Computed values

Task: estimate the PBE result for Zr2Hf3N5 (R-3m).
Answer: volume 12 Å³ per atom

Task: estimate the PBE0@PBE result for GeSi₃O₈ (C2).
Answer: computed smallest direct gap 7.517 eV

Q: What does PBEsol give for rock-salt SiC (Fm-3m)?
A: The formation energy is 0.4 eV per atom.
Experimentally, SiC (phase not stated) has a formation enthalpy of -65.3 kJ/mol (298 K).

Task: estimate the PET-OMAD-S (machine-learned potential) result for rock-salt YAs (Fm-3m) (at 4.5 GPa) (remark: without LO-TO splitting).
Answer: highest zone-center phonon 201 cm⁻¹

Task: estimate the PBEsol+D3 result for wurtzite GaAs ((0001) plane strained biaxially by +1.5%) (remark: without LO-TO splitting).
Answer: highest zone-center phonon 268 cm⁻¹
In experiments on GaAs (P63mc), the highest zone-centre phonon is 267 cm⁻¹ (nanostructure, Raman scattering at room temperature).

Q: What does AM05 give for B82 Ni₂In (remark: doubtful)?
A: The density of states within about 0.2 eV of the Fermi level is 0.626 states/eV per atom.

Task: estimate the PBEsol result for barium titanium tin oxide (Ba₂TiSnO₆) (P4/mmm).
Answer: formation energy -2.8 eV per atom

Q: What does PBEsol give for GaAlNP (P3m1)?
A: The volume is 15 Å³ per atom.

Q: What does MACE-MPA-0+D3(BJ) (machine-learned potential) give for barium calcium hafnium oxide (BaCaHf₂O₆) (P4/mmm)?
A: The volume is 14 Å³ per atom.

Q: What does r2SCAN give for silver tin nitride (AgSnN) (P6₃mc) (fixed NaSnN cell) (remark: doubtful)?
A: The density of states within about 0.2 eV of the Fermi level is 0.033 states/eV per atom.

Task: estimate the r2SCAN result for silver bismuth oxide (AgBiO₃) (R3̄) (remark: doubtful).
Answer: density of states within about 0.2 eV of the Fermi level 0.192 states/eV per atom

Task: estimate the PBEsol+D3(BJ) result for a nanosheet of I (remark: doubtful: it relaxed to a cell whose proportions differ from the given one's by over 8%).
Answer: work function 5.4 eV

Task: estimate the PBE+D3(BJ) result for titanium platinum selenide (TiPtSe₄) (P2/m) (fixed ZrPtSe₄ cell) (remark: doubtful).
Answer: density of states within about 0.2 eV of the Fermi level 0.258 states/eV per atom

Task: estimate the SevenNet-l3i5 (machine-learned potential) result for lead germanide (PbGe) (P6₃mc) (fixed SnGe cell).
Answer: elastic constant C44 5.77 GPa, Poisson's ratio (Hill average) 0.474, longitudinal speed of sound in a polycrystal 3.635 km/s, transverse speed of sound in a polycrystal 0.808 km/s and elastic Debye temperature 89.30 K

Task: estimate the PBEsol result for strontium ruthenium niobium oxide (Sr₂RuNbO₆) (I4/m) ((001) plane strained biaxially by -4.5%).
Answer: density of states within about 0.2 eV of the Fermi level 0.299 states/eV per atom, spin polarisation near the Fermi level -82.44 % and largest spin moment on one atom 0.556 μB

Task: estimate the r2SCAN result for SnBiSbSe₄ (R3m) (-2% [0001] uniaxial strain).
Answer: lattice constant a 4.121 Å, lattice constant c 38.77 Å, density 6.687 g/cm³, mean distance to the nearest neighbour 2.837 Å, shortest distance from Se to its first shell of neighbours 2.809 Å and longest distance from Se to its first shell of neighbours 3.412 Å

Q: What does PBE give for manganese copper cobalt germanide (Mn₂CuCoGe₂) (P6̄m2) (+1.6% [11̄00] uniaxial strain)?
A: The magnetic moment is 1.0 μB per atom.

Task: estimate the PBEsol result for NiAl (R-3m) (+1.6% uniaxial strain along [1-100]).
Answer: lattice constant c 11.56 Å, density 5.796 g/cm³, mean distance to the nearest neighbour 2.480 Å, shortest distance from Al to its first shell of neighbours 2.480 Å, longest distance from Al to its first shell of neighbours 2.729 Å and mean transverse strain -0.469 %
When unstrained NiAl (Pm-3m) is measured, the density is 5.86 g/cm³.

Task: estimate the LAK result for ε-Fe2N-type W₂C ((101̄0) plane strained biaxially by +2.4%).
Answer: density of states within about 0.2 eV of the Fermi level 0.576 states/eV per atom, energy relative to the unstrained cell 25.86 meV/atom and mean in-plane stress, positive in tension 13.52 GPa

Task: estimate the PBE+D3(BJ) result for Al2NP (P-4m2).
Answer: volume 15 Å³ per atom

Q: What does PET-OMat-S+D3(BJ) (machine-learned potential) give for K₂Ag₂SeTe (P4mm) (+1.6% [001] uniaxial strain)?
A: The volume is 27 Å³ per atom.

Q: What does PET-MAD-S 1.6 (machine-learned potential) give for hafnium platinum silicide (HfPtSi) (Pnma)?
A: The volume is 16 Å³ per atom.
Experiment gives it a volume of 15.91 Å³/atom (diffraction).

Q: What does PBE give for zirconium titanium silicide (ZrTi₃Si₄) (Pm) ((001) plane strained biaxially by -3%)?
A: The lattice constant a is 4.946 Å, the lattice constant b is 3.576 Å, the lattice constant c is 6.863 Å, the density is 4.749 g/cm³, the mean distance to the nearest neighbour is 2.472 Å and the shortest distance from Si to its first shell of neighbours is 2.369 Å.

Q: What does PBE give for Ga2TeSe (Fmmm) (+1% biaxial strain in the (001) plane)?
A: The longest distance from Ga to its first shell of neighbours is 3.425 Å and the strain normal to the (001) plane is -0.539 %.